We ran DFT (r2SCAN) on monoclinic MnFeOsIr (space group P2_1/m, No. 11) and found that its volumetric mass density is 15.49 g cm⁻³, its signed distance to the hull of all other phases (positive above) is 105 meV/atom, its cohesive energy per atom is 5.92 eV/atom and its density of states at the Fermi level is 0.63 per eV per atom.

When hexagonal SrZr2N3 (space group P6_3mc, No. 186) is calculated with DFT (r2SCAN) (remark: the magnetic order is undecided), the maximum local moment m_max is 0.15 Bohr magnetons, the magnetisation μ0M is 0.07 T and the absolute spin polarisation at the Fermi level is 1 %.

When Ca7Mg16GeF48 (space group C2) is calculated with r²SCAN0, the net magnetization is 0.0 μB/atom.

We ran DFT (r2SCAN) on La32O31Se8S16F (space group Pmm2) (no spin) and found that its formation energy from the elements is -3.1 eV/atom.

When HfZrCuZn2Al (space group Cm) is calculated with DFT (r2SCAN), the atomic volume is 16 A^3/atom.

When a (0001) slab of rhombohedral Ti2CSb (space group R-3m, No. 166) is calculated with PET-MAD, the machine learning force field (MLFF) energy of nondissociative H2 adsorption at MLFF-relaxed geometries is -0.32 eV.

When tetragonal GdAg8Hg15ZnB7Se32 (space group P-4, No. 81) is calculated with r²SCAN+rVV10 (remark: the magnetic order is undecided), the maximum local moment m_max is 7.01 Bohr magnetons, the magnetisation μ0M is 0.05 T and the energy of the lowest non-ferromagnetic order relative to the ferromagnetic state is 0.0 meV per magnetic atom.

When monoclinic Ni34PdPt4AuSnGe38B (space group Cm, No. 8) is calculated with DFT (r2SCAN), the bulk modulus K is 146 GPa.

When cubic Hf9Pd8Sn7 (space group F-43m, No. 216) is calculated with DFT (r2SCAN), the net magnetization is 0.0 μB/atom.

We ran hybrid DFT (HSE06) on orthorhombic K5GdO4 (space group Pmmn, No. 59) and found that its theoretical VBM–CBM gap is 3.5 eV.

When rhombohedral ScSb4Te2 (space group R-3m, No. 166) is calculated with r²SCAN+D4, the bulk modulus K is 37 GPa.

We ran r²SCAN+rVV10 on a (110) slab of monoclinic Ga2Te2S (space group Cc, No. 9) (remark: may be polar) and found that its E_surf is 0.6 J/m².

We ran DFT (r2SCAN) on GdCuGe24Si32P5H (space group P1) and found that its theoretical VBM–CBM gap is 0.1 eV.

We ran r²SCAN+rVV10 on monoclinic Ge3Mo2O12 (space group P2_1/c, No. 14) and found that its atomic volume is 10 A^3/atom.

We ran DFT (r2SCAN) on cubic RuSeS (space group P2_13, No. 198) and found that its formation energy from the elements is -0.6 eV/atom.

We ran hybrid DFT (HSE06) on monoclinic Ca7Mn16BeAs16 (space group Cm, No. 8) and found that its atomic volume is 22 A^3/atom.

When W9C4 (space group R32) is calculated with DFT (r2SCAN), the bulk modulus K is 352 GPa.

When orthorhombic LiCl·H2O (space group Pmma, No. 51) is calculated with r²SCAN+rVV10, the bulk modulus K is 32 GPa.

When hexagonal HgMoTe2 (space group P6_3/mmc, No. 194) is calculated with hybrid DFT (HSE06), the theoretical VBM–CBM gap is 1.4 eV.

When hexagonal Zr3Tl2B4 (space group P-6m2, No. 187) is calculated with r²SCAN+rVV10, the net magnetization is 0.0 μB/atom.

When rhombohedral Al3MoO6 (space group R3, No. 146) is calculated with r²SCAN+U, the volumetric mass density is 4.82 g cm⁻³ and the signed distance to the hull of all other phases (positive above) is 73 meV/atom.

When a (110) slab of cubic RbAu (space group F-43m, No. 216) is calculated with r²SCAN+rVV10 (remark: about 0.5 eV less on a face of like energy), the χ (semilocal DFT) is 2.12 eV and the semilocal ionisation potential IP = E_vac − EV is 5.20 eV.

When Ni5Ge (space group Cmme) is calculated with DFT (r2SCAN), the average formation energy E_f for a vacancy set is 0.92 eV.

We ran r²SCAN+rVV10 on trigonal Sc2Zr2C3Cl2 (space group P-3m1, No. 164) and found that its volumetric mass density is 4.49 g cm⁻³, its signed distance to the hull of all other phases (positive above) is 15 meV/atom, its cohesive energy per atom is 6.61 eV/atom and its density of states at the Fermi level is 0.13 per eV per atom.

When orthorhombic CuZn2GaTe4 (space group P222_1, No. 17) is calculated with hybrid DFT (HSE06), the theoretical VBM–CBM gap is 1.4 eV.

When Ni3P2 (space group I4/mmm) is calculated with DFT (r2SCAN), the G-modulus is 51 GPa and the Young's modulus E is 138 GPa.

When a (112) slab of monoclinic Ac3AlO6 (space group P2_1/c, No. 14) is calculated with DFT (r2SCAN), the E_surf is 0.7 J/m².

When a (10-10) slab of trigonal Ca7BeMn8Te8O48 (space group P3, No. 143) is calculated with r²SCAN+U (remark: may be polar), the E_surf is 1.3 J/m².

We ran r²SCAN+U on tetragonal K2Li3MnO4 (space group I4_1/acd, No. 142) and found that its atomic volume is 13 A^3/atom.

Experiment gives BN (hexagonal, P63/mmc) a Young's modulus of 85.5 GPa (ceramic, 298 K, hot-pressed, parallel to pressing direction). Experiment gives BN (zincblende, F-43m) a shear modulus of 410 GPa (ceramic, resonance ultrasound spectroscopy with micromechanics correction). When r-BN (space group R3m) is calculated with r²SCAN+D4, the G-modulus is 101 GPa and the Young's modulus E is 244 GPa.

When orthorhombic BaYCuSe3 (space group Cmcm, No. 63) is calculated with DFT (r2SCAN), the atomic volume is 26 A^3/atom.

We ran DFT (r2SCAN) on Zr3SiO8 (space group I-42m) and found that its formation energy from the elements is -3.5 eV/atom.